crystal	space group	functional	mean atomic volume [Å³/atom]	expt.
Be3Y2Si6O18	P6/mcc	r²SCAN	13	-
HfS2	Pca21	r2SCAN+rVV10	20	-
ScTeCl	Pmmn	r2SCAN+rVV10	29	-
hexagonal GaInO3	P63/mmc	HSE	11	volume = 11.42 Å³/atom (diffraction)
PdCs2ICl5	I4mm	r2SCAN+rVV10	31	-
NiAs-type LaI	-	r²SCAN	34	volume = 32.46 Å³/atom (diffraction)
KZrSe2	P63/mmc	r²SCAN	26	-
Cu3Na3P2	Cmcm	r2SCAN+rVV10	18	-